At the rev-vdW-DF2 level, digallium pentatelluride in Cmc2_1, no. 36 (remark: doubtful) shows a hole mass (harmonic mean over directions) of 0.302 m_e.
According to DFT (PBEsol), α-magnesium sesquicarbide (+2% biaxial strain in the (001) plane) (remark: doubtful) has a hole mass (harmonic mean over directions) of 1.228 m_e.
At the AK13 level, GaAlBP3 in Cm, no. 8 shows a hole mass (harmonic mean over directions) of 0.347 m_e.
According to r2SCAN+rVV10, Zn2Ti2SnO8 in C2/m has a hole mass (harmonic mean over directions) of 1.648 m_e.
At the DFT (PBEsol) level, CsRbCdFeH6 in P3m1, no. 156 (remark: doubtful) shows a hole mass (harmonic mean over directions) of 6.575 m_e.
According to r2SCAN+D4, Cd3SbCl3 in Pm has a hole mass (harmonic mean over directions) of 0.273 m_e.
According to DFT (PBEsol), the bismuth aluminum chloride BiAlCl6 in R-3, no. 148 (remark: doubtful) has a hole mass (harmonic mean over directions) of 1.282 m_e.
At the HISS level, alpha-oxygen in C2/m, no. 12 (at 4.5 GPa) (remark: doubtful) shows a hole mass (harmonic mean over directions) of 3.116 m_e.
According to r2SCAN meta-GGA, M-type lutetium tantalate (+1% biaxial strain in the (100) plane) has a hole mass (harmonic mean over directions) of 1.764 m_e, an energy relative to the unstrained cell of 2.077 meV/atom and a mean in-plane stress, positive in tension of 3.303 GPa.
According to r2SCAN+D3(BJ), C34H16 in P2_1/c, no. 14 (-2.25% biaxial strain in the (001) plane) has a hole mass (harmonic mean over directions) of 2.430 m_e.
At the GLLB-SC level, cadmium diarsenide in I4_122, no. 98 (-1.6% biaxial strain in the (100) plane) (remark: doubtful) shows a hole mass (harmonic mean over directions) of 0.217 m_e. Experimentally, unstrained CdAs2 (I4122) has a hole mass of 0.094 m_e (along c, cyclotron resonance).
At the GLLB-SC level, wurtzite AlP in P63mc (-0.75% biaxial strain in the (0001) plane) shows a hole mass (harmonic mean over directions) of 0.497 m_e.
At the rVV10 level, C14H12Ag2F6N4S4 in P-1, no. 2 shows a hole mass (harmonic mean over directions) of 4.087 m_e, a shear modulus (Hill average) of 4.34 GPa, a Young's modulus (Hill average) of 11.82 GPa and a Poisson's ratio (Hill average) of 0.363.
At the DFT (PBEsol) level, LiSnNO in Pmmn, no. 59 (remark: doubtful) shows a hole mass (harmonic mean over directions) of 0.790 m_e.
According to r2SCAN meta-GGA, the bismuth aluminum fluoride BiAlF6 in R-3, no. 148 (remark: doubtful) has a hole mass (harmonic mean over directions) of 8.822 m_e.
At the DFT (PBEsol) level, SrCaCu4O4 in I-4m2 (+6.75% shear strain between [100] and [001]) shows a hole mass (harmonic mean over directions) of 0.688 m_e, an energy relative to the unstrained cell of 4.982 meV/atom and a shear stress of 1.768 GPa.
According to WC, vacancy-ordered double perovskite cesium chloroplatinate (+0.8% uniaxial strain along [110]) (remark: doubtful) has a hole mass (harmonic mean over directions) of 3.228 m_e.
According to DFT (PBEsol), the rubidium potassium gold phosphide RbKAuP in P2_1/m, no. 11 has a hole mass (harmonic mean over directions) of 1.402 m_e.
At the PBEsol+D3(BJ) level, C6H4BrAsO2 in P1, no. 1 (at 2 GPa) shows a hole mass (harmonic mean over directions) of 1.745 m_e.
According to rVV10, C14H9I in Pnma, no. 62 (at 1.5 GPa) (remark: doubtful: two programs disagree under rVV10) has a hole mass (harmonic mean over directions) of 2.203 m_e.
According to DFT (PBEsol), the strontium lutetium indium oxide Sr2LuIn3O8 in R-3m, no. 166 has a hole mass (harmonic mean over directions) of 2.005 m_e, a shear modulus (Hill average) of 31.08 GPa, a Young's modulus (Hill average) of 86.02 GPa, an elastic constant C11 of 178.5 GPa and an elastic constant C12 of 103.6 GPa.
According to r2SCAN+D3(BJ), germyl chloride in Cmc2_1, no. 36 (at 4 GPa) (remark: doubtful) has a hole mass (harmonic mean over directions) of 0.967 m_e.
At the r2SCAN meta-GGA level, the calcium silver sulfide CaAg2S2 in P-3m1, no. 164 (at 10 GPa) shows a hole mass (harmonic mean over directions) of 0.491 m_e and a median energy of the optical transitions of 5.881 eV.
At the MGGAC level, C18H16Cl2N4O2S2 in P-1, no. 2 (remark: doubtful) shows a hole mass (harmonic mean over directions) of 8.108 m_e.